Simulation summary

terbium iron garnet (Tb3Fe5O12) by optB86b-vdW → isotropic shear modulus 69.0 GPa, isotropic Young's modulus 181 GPa, isotropic Poisson's ratio 0.310, elastic constant C11 253 GPa, elastic constant C12 112 GPa, elastic constant C13 112 GPa
rutile ZnF2 by r2SCAN meta-GGA → isotropic shear modulus 36.7 GPa, isotropic Young's modulus 99.6 GPa, isotropic Poisson's ratio 0.358, elastic constant C11 131 GPa, elastic constant C12 105 GPa, elastic constant C13 97.7 GPa [experiment: shear modulus 39.4 GPa, Poisson's ratio 0.334 (rutile, 296 K, Hill average from single-crystal elastic constants, ultrasonic pulse), C11 125.5 GPa, C12 91.8 GPa, C13 83 GPa]
In (I4/mmm, No. 139) by SCAN → isotropic shear modulus 4.63 GPa, isotropic Young's modulus 13.4 GPa, isotropic Poisson's ratio 0.446, elastic constant C11 67.6 GPa, elastic constant C12 26.7 GPa, elastic constant C13 35.8 GPa [experiment: shear modulus 3.6 GPa, Young's modulus 10.79 GPa (tetragonal), Poisson's ratio 0.45 (polycrystal, ultrasonic pulse-echo), C11 45.35 GPa (bct, single crystal, 300 K), C12 39.5 GPa (single crystal, 293 K), C13 40.5 GPa (single crystal, 293 K)]
α-MoSi2 (I4/mmm) by BEEF-vdW → isotropic shear modulus 183 GPa, isotropic Young's modulus 424 GPa, isotropic Poisson's ratio 0.159, elastic constant C11 395 GPa, elastic constant C12 113 GPa, elastic constant C13 87.7 GPa [experiment: shear modulus 162.9 GPa (tetragonal, 298 K, sample density 5.966 g/cm3, about 95% dense), Young's modulus 420 GPa, Poisson's ratio 0.165 (tetragonal, 298 K, about 95% dense, 5.966 g/cc), C11 417 GPa, C12 104.2 GPa, C13 87.5 GPa (C11b, single crystal, 0 K values)]
Ta (Im-3m, No. 229) by SCAN → isotropic shear modulus 54.7 GPa, isotropic Young's modulus 151 GPa, isotropic Poisson's ratio 0.379, elastic constant C11 285 GPa, elastic constant C12 169 GPa, elastic constant C13 169 GPa [experiment: shear modulus 70 GPa, Young's modulus 186 GPa (wire), Poisson's ratio 0.34 (polycrystal, annealed, commercial purity), C11 266.04 GPa (bcc, single crystal, 298 K, adiabatic), C12 154.5 GPa (bcc, 298 K)]
zhangpeishanite (BaClF) by MS2 → isotropic shear modulus 20.0 GPa, isotropic Young's modulus 52.3 GPa, isotropic Poisson's ratio 0.309, elastic constant C11 74.6 GPa, elastic constant C12 26.2 GPa, elastic constant C13 36.6 GPa [experiment: C11 71.9 GPa (sound velocities), C12 28.2 GPa (sound velocities), C13 31.9 GPa (sound velocities)]
CaSnO3 (Pnma, No. 62) by HSE06+D3 → isotropic shear modulus 93.8 GPa, isotropic Young's modulus 239 GPa, isotropic Poisson's ratio 0.274, elastic constant C11 322 GPa, elastic constant C12 109 GPa, elastic constant C13 130 GPa [experiment: shear modulus 89.3 GPa (powder, ultrasonic interferometry)]
B2 MgAg (Pm-3m) by revPBE → isotropic shear modulus 26.7 GPa, isotropic Young's modulus 69.5 GPa, isotropic Poisson's ratio 0.302, elastic constant C11 74.4 GPa, elastic constant C12 50.6 GPa, elastic constant C13 50.6 GPa [experiment: C11 83.8 GPa (beta', single crystal, 300 K), C12 56.35 GPa (beta', single crystal, 300 K)]
TbN (Fm-3m) by optB88-vdW → isotropic shear modulus 125 GPa, isotropic Young's modulus 300 GPa, isotropic Poisson's ratio 0.200, elastic constant C11 347 GPa, elastic constant C12 76.9 GPa, elastic constant C13 76.9 GPa
CsCl-type TmCd (Pm-3m) by HSE06+D3 → isotropic shear modulus 38.1 GPa, isotropic Young's modulus 97.0 GPa, isotropic Poisson's ratio 0.275, elastic constant C11 95.5 GPa, elastic constant C12 59.8 GPa, elastic constant C13 59.8 GPa
TiFe (Pm-3m) by RPBE → isotropic shear modulus 96.3 GPa, isotropic Young's modulus 246 GPa, isotropic Poisson's ratio 0.274, elastic constant C11 367 GPa, elastic constant C12 88.6 GPa, elastic constant C13 88.6 GPa [experiment: C11 310 GPa (B2 (CsCl type), ultrasonic resonance and velocity), C12 86 GPa (B2 (CsCl type), ultrasonic resonance and velocity)]
FeAl2O4 (Fd-3m, No. 227) by optB86b-vdW → isotropic shear modulus 66.6 GPa, isotropic Young's modulus 179 GPa, isotropic Poisson's ratio 0.346, elastic constant C11 238 GPa, elastic constant C12 171 GPa, elastic constant C13 171 GPa [experiment: shear modulus 84 GPa (hercynite spinel), Poisson's ratio 0.324 (spinel, 298 K, Hill average from single-crystal constants, ultrasonic pulse), C11 266 GPa (hercynite, spinel, single crystal, 298 K), C12 182.5 GPa (hercynite, spinel, single crystal, 298 K)]